compound  symmetry  case  experiment  method  remark  result
CoMn₂Ge  P4/mmm  (001)-plane biaxial strain: +3%  -  LDA  -  density of states within about 0.2 eV of the Fermi level 0.955 states/eV per atom; mean Fermi velocity 1.885 10⁵ m/s; spin polarisation near the Fermi level -9.79 %; largest spin moment on one atom 2.631 μB
Hg₃MnSe₄  P4̄3m  (111)-plane biaxial strain: +1%  -  PBEsol+DMFT  -  largest lasting moment of a d shell in the paramagnet 4.500 μB; largest instantaneous moment of a d shell 4.545 μB
CuNi₂Co₃  P3m1  -  -  MGGAC  -  density of states within about 0.2 eV of the Fermi level 0.781 states/eV per atom; spin polarisation near the Fermi level -65.32 %; largest spin moment on one atom 1.977 μB
Ba2BiSb3Se8  Cm  -  -  r2SCAN+D3(BJ)  -  volume 31 Å³/atom
ZrMnO4  P21/c  -  -  HSE06  -  theoretical smallest direct gap 2.358 eV; largest spin moment on one atom 2.943 μB
cubic barium zirconate  Pm3̄m  (110)-plane biaxial strain: -2%  unstrained BaZrO3 (cubic perovskite, Pm-3m): highest zone-centre phonon = 516 cm⁻¹ (single crystal, infrared reflectivity with Kramers-Kronig analysis)  GGA-PBEsol  without LO-TO splitting  highest zone-center phonon 568 cm-1
NbZrC  P3̄m1  at p = 10 GPa  -  HSE06  -  theoretical band gap 0.0 eV
Hg2Sn2S3Te  Cm  -  -  OFR2  -  volume 25 Å³/atom
Sn₃Pu  Pm3̄m  -  volume = 24.81 Å³/atom (diffraction)  HSE06  not the ground state  volume 25 Å³/atom
Rb2PbCd2Se4  C2/m  at 4 GPa  -  GGA-PBEsol  -  onset of strong absorption (10 per μm) 2.490 eV; reflectance at 589 nm 29.61 %; refractive index at 589 nm 3.372; extinction coefficient at 589 nm 0.220; refractive index at 193 nm 1.507; extinction coefficient at 193 nm 2.049
SnPd₃  Fm3̄m  -  -  GGA-PBEsol  doubtful: the cell is unstable against strain in DFT  elastic constant C11 165.9 GPa; elastic constant C12 186.6 GPa; elastic constant C44 88.89 GPa
ordered MgS₀.₂₅Se₀.₅Te₀.₂₅  C2  -  -  GGA-PBEsol  doubtful  hole mass (harmonic mean over directions) 1.273 m_e
Co₃Ni  P4/mmm  -  -  MEAM (force field)  -  volume 11 Å³/atom
ordered Cd₀.₇₅Mg₀.₂₅S₀.₅Te₀.₅  Pm  -  -  MACE-MPA-0 (machine-learned potential)  -  bulk modulus 41 GPa
Co₄CuNi₂Pt  P4mm  -  -  GGA-PBEsol  -  theoretical band gap 0.0 eV
MnRb₂CsO₄  I4̄  constrained to the CsRb₂ReO₄ lattice  -  GW (G0W0@r2SCAN)  -  theoretical band gap 3.2 eV
Pd₁₈Re₂MgLi₃  I4mm  -  -  HSE03  -  theoretical band gap 0.0 eV
CuPt₅P  P4/mmm  uniaxially strained by +2.4% along [100], zero transverse strain  -  r²SCAN  -  density of states within about 0.2 eV of the Fermi level 0.770 states/eV per atom; energy relative to the unstrained cell 7.691 meV/atom; uniaxial stress, positive in tension 6.915 GPa
divanadium nitride  I4₁/amd  -  -  MACE-MPA-0 (machine-learned potential)  -  elastic constant C44 57.92 GPa; Poisson's ratio (Hill average) 0.354; longitudinal speed of sound in a polycrystal 6.803 km/s; transverse speed of sound in a polycrystal 3.230 km/s; elastic Debye temperature 491.6 K
FeCoPt  Pnma  -  -  GGA-PBEsol  -  formation energy -0.1 eV/atom
Ti₄Pb₂O₉F₂  C2/m  -  optical gap = 3.0 eV (at an unstated temperature, by diffuse reflectance spectroscopy)  GLLB-SC  -  theoretical band gap 4.1 eV
NpSO5  -  sheet  -  GGA-PBEsol  doubtful  work function 6.3 eV
Mo2GaC MAX phase  P63/mmc  +1.5% uniaxial strain along [11-20], other dimensions held  unstrained Mo2GaC (MAX phase, P63/mmc): band gap = 0 eV (a metal, no gap)  TM  doubtful: the cell isn't fully relaxed  theoretical band gap 0.0 eV
Ag₃Na₃As₂  R3̄m  -  -  evGW@r2SCAN  -  onset of strong absorption (10 per μm) 1.515 eV; reflectance at 589 nm 40.65 %; refractive index at 589 nm 3.626; extinction coefficient at 589 nm 1.743; refractive index at 193 nm 1.076; extinction coefficient at 193 nm 1.603
FePt2Ag  P4/mmm  -  -  r2SCAN+rVV10  -  magnetic moment 1.0 μB/atom
gallium vanadate  C2/m  -  -  OFR2  doubtful: it includes the strain energy of another functional's geometry  formation energy -2.2 eV/atom
Ni₄Pt  I4/mmm  non-spin-polarized  -  r²SCAN  -  volume 11 Å³/atom
Li3NbO8  I-42m  -  -  MACE-MPA-0 (machine-learned potential)  -  bulk modulus 58 GPa
ZnMg₅Se₃Te₃  P3m1  (112̄0)-plane biaxial strain: +0.75%  -  BLYP  -  electron effective mass 0.16 m_e
Li2Ta2SeS3  P3m1  -  -  r²SCAN  -  volume 16 Å³/atom
AgV  P2₁/m  -  -  MACE-MPA-0 (machine-learned potential)  doubtful  volume 16 Å³/atom
Al₃Ag₃Co  R3m  -  -  v2-sregTM  doubtful  spin polarisation near the Fermi level -11.06 %